Calculated properties

[PW91] GeBi2Te4, neutral Ge vacancy in a sheet, under +1% of biaxial strain in its plane, 28-atom cell, from the pure elements (remark: doubtful: it includes the strain energy of another functional's geometry): formation enthalpy = 1.4 eV
[MACE-MPA-0 (machine-learned potential)] Al2NP (P3m1), C dopant on a P site, 1 in 9: substitution energy E_sub = 0.8 eV
[PBE] InGaSbAs (P3m1): a-axis length = 4.365 angstrom, c lattice constant = 7.197 angstrom, theoretical density = 5.330 g cm⁻³, avg. NN distance rNN = 2.596 angstrom, shortest nearest-neighbor distance = 2.512 angstrom
[r²SCAN+rVV10] Mg4Zn3O7 (C2/m): average volume per atom = 9 Å³ per atom
[rev-vdW-DF2] WMoTe4 (Pmn21), freestanding sheet, 2 layers: density of states within about 0.2 eV of the Fermi energy = 0.206 states/eV per atom
[SevenNet-0 (machine-learned potential)] Pt3ZnSO5 (Pm): max. Γ phonon freq. (computed cell) = 738.0 cm^-1, energy of mixing ΔE_mix (reference states: Pt3ZnO6 and Pt3ZnS6, both in space group Cmmm) = 97.95 meV/atom
[PBEsol] NbAs (I41md): average volume per atom = 17 Å³ per atom [measured: volume = 17.39 Å³/atom (diffraction)]
[PBE+D4] Sr4SSe3 (R-3m), I dopant on a S site, 1 in 4: theoretical largest Eg near the Fermi energy = 2.498 eV, theoretical HOMO-LUMO energy gap ΔEHL = 0.000 eV